formula & symmetry & case & theory & remark & result & observed \\
\hline
(100) tetragonal NiMn₃ surface & I4/mmm, tetragonal & 3.5 Å film & AM05 & - & largest atomic spin magnetic moment 4.133 μ_B & - \\
Bi2Sb4Se4Te5 & P1 & neutral Te vacancy (site 2 of 5), 30-atom cell & r2SCAN+D3(BJ) & - & average outward relaxation of the first-neighbor shell around the defect -0.180 Å; max. displacement of host atoms 0.722 Å & - \\
trigonal WNbSi₃C₅ & P3m1, trigonal & neutral Nb vacancy, 40-atom cell & DFT-HSE06 & - & electronic DOS in a window of about ±0.4 eV centered on the Fermi energy 0.164 states/eV per atom & - \\
Pd3In & Pm-3m & - & LDA (VWN) & - & electronic DOS in a window of about ±0.4 eV centered on the Fermi energy 0.779 states/eV per atom & - \\
(10-10) trigonal Al₃RhRu₂ surface & P-3m1, trigonal & 18.2 Å film & WC & - & electronic DOS in a window of about ±0.2 eV centered on the Fermi energy 0.609 states/eV per atom & - \\
Mn3Ge & P63/mmc & (10-11) surface, 15.0 Å film & HISS & doubtful & WF 3.90 eV & - \\
Pd6Ag2B & Fm-3m & (111) surface, 9.3 Å film & DFT-PBEsol & - & electronic DOS in a window of about ±0.2 eV centered on the Fermi energy 0.465 states/eV per atom & - \\
orthorhombic Nb₇TaN₅ & Amm2, orthorhombic & neutral N vacancy (next to 6 Nb), 26-atom cell & DFT-r2SCAN & - & average outward relaxation of the first-neighbor shell around the defect -0.014 Å; max. displacement of host atoms 0.059 Å & - \\
(11-20) rhombohedral Zr₂B surface & R3m, rhombohedral & 9.5 Å film & DFT-HSE06 & doubtful: the cells may differ in a second way, such as a distortion that only some of them made, so their differences needn't come from the stated change & electronic DOS in a window of about ±0.2 eV centered on the Fermi energy 0.623 states/eV per atom & - \\
rhombohedral CuMg₂Ca₂ & R-3m, rhombohedral & - & DFT-r2SCAN & - & calculated band gap 0.00 eV & - \\
Ba2Au2Sn & Immm & (100) surface, 9.5 Å film & r2SCAN+SOC & doubtful & electronic DOS in a window of about ±0.2 eV centered on the Fermi energy 0.486 states/eV per atom & - \\
V3C & Cmcm & - & DFT-r2SCAN & - & mean atomic volume 10.7 Å3/atom & - \\
skippenite (Bi₂Se₂Te) & R-3m, rhombohedral & Cl atom occupying a Te lattice site, 14.3% Cl & DFT (LDA) & - & calculated maximum gap around the Fermi energy 0.520 eV; calculated E_gap (HOMO-LUMO) 0.000 eV & undoped Bi2Se2Te (alloy, R-3m): band gap 0.25 eV (ARPES at 10-80 K) \\
Ti2Ni & I4/mmm & (101) surface, 14.2 Å film & DFT-PBEsol & - & WF 3.21 eV & - \\
FeCo2Pt & P4mm & - & PET-OMat-S (machine-learned potential) & without LO-TO splitting & ω_max(Γ) 247 cm-1 & - \\
TaNi5 & F-43m & Fe substituting for Ni (16-fold site), 1 in 20 & DFT-PBEsol & - & a-axis length 6.512 Å; average bond length at the dopant site (16 nearest neighbors) 2.731 Å; volume change per atom 0.480 % & - \\
Ga8N7P & Cm & neutral N vacancy (site 1 of 5), 32-atom cell, from the pure elements & r2SCAN+rVV10 & - & formation enthalpy 3.22 eV & - \\
tetragonal In₃Sc₂ & P4/m, tetragonal & neutral In vacancy (next to 4 In and 8 Sc), 30-atom cell & DFT-PBEsol & - & electronic DOS in a window of about ±0.4 eV centered on the Fermi energy 0.765 states/eV per atom & - \\
monoclinic Ge₆Si₅C & Cm, monoclinic & - & DFT-r2SCAN & - & formation enthalpy 0.22 eV atom⁻¹ & - \\
CrInS₃ & - & Cl atom occupying a S lattice site (next to 1 Cr and 2 In) in a sheet, 1 in 12 & vdW-DF-C09 & doubtful & E_vac − E_VBM 5.20 eV & - \\
rhombohedral NbZr₆C₇ & R-3m, rhombohedral & neutral C vacancy (site 4 of 4), 42-atom cell, from the pure elements & r2SCAN+SOC & doubtful: it includes the strain energy of another functional's geometry & formation enthalpy 1.16 eV & - \\
(010) monoclinic ZnMnF₄ surface & P2₁/c, monoclinic & 9.6 Å film & DFT-HSE06 & not the ground state & average distance from each atom to its closest neighbor 2.022 Å; film thickness (nucleus to nucleus) 9.320 Å; min. internuclear distance 1.938 Å & - \\
(010) monoclinic Ag₂SiTe₃ surface & P2₁/c, monoclinic & 7.3 Å film & WC & doubtful: it includes the strain energy of another functional's geometry & E_surf 0.22 J m⁻² & - \\
monoclinic Ga₂Cs₂AsPO & Cm, monoclinic & - & r2SCANh & - & calculated band gap 1.94 eV & - \\